## KEuSiS$_4$ in P2$_1$
r2SCAN meta-GGA results
calculated minimum direct band gap: 0.08 eV
lab value: band gap 1.72 eV

## åkermanite (Ca$_2$MgSi$_2$O$_7$)
HSEsol results
calculated minimum direct band gap: 6.73 eV

## stannite-type Cu$_2$ZnGeSe$_4$, geometry: r2SCAN
HSE06 with spin-orbit coupling results
calculated minimum direct band gap: 0.72 eV
lab value: Cu2ZnGeSe4 (I-4): band gap 1.38 eV (powder, diffuse reflectance)

## Er2CdS4 in Fd-3m, on the r2SCAN structure
HLE17 results
remark: 4f levels left out
calculated minimum direct band gap: 1.86 eV
lab value: optical gap 1.8 eV (spinel, approximate, optical absorption)

## cristobalite-type BPO$_4$ in I$\bar{4}$
HSEsol results
calculated minimum direct band gap: 9.70 eV

## Li$_2$GeO$_3$ in Cmc2$_1$
r²SCANh results
calculated minimum direct band gap: 5.57 eV
lab value: optical gap 6.0 eV

## β-NaFeO2-type LiInS$_2$, geometry: r2SCAN
DD-RSH-CAM with spin-orbit coupling results
calculated minimum direct band gap: 4.09 eV
lab value: band gap 3.57 eV (298 K)

## orthorhombic Cd$_2$SnO$_4$, geometry: r2SCAN
evGW0 results
calculated minimum direct band gap: 2.35 eV

## K3Ta2AsSe11 in Cc
HSE06 hybrid DFT results
calculated minimum direct band gap: 2.10 eV

## ilmenite NaBiO$_3$ in R$\bar{3}$, geometry: r2SCAN
HSE06 hybrid DFT results
calculated minimum direct band gap: 2.73 eV

## MnPS$_3$ in C2/m
r2SCAN meta-GGA results
calculated minimum direct band gap: 2.06 eV
lab value: optical gap 3.0 eV (monoclinic)

## EuCdGeS$_4$ in Ama2, geometry: r2SCAN
B3LYP results
calculated minimum direct band gap: 2.23 eV
lab value: band gap 2.5 eV (orthorhombic)